Simulation summary

crystal & system & expt. & theory & result \\
\hline
zinc-blende aluminum monophosphide & (001) in-plane biaxial strain of -0.5% & - & PET-OMat-S (machine-learned potential) & average volume per atom 21 Å³ per atom \\
AlB2-type scandium diboride & - & resistivity 15 μΩ cm (295 K) & PBEsol & phonon-limited basal-plane resistivity at 300 K 7.466 μΩ·cm; c-axis electron-phonon resistivity at 300 K 8.694 μΩ·cm; electron-phonon coupling constant λ 0.303; electron mean free path λ (300 K) 13.82 nm \\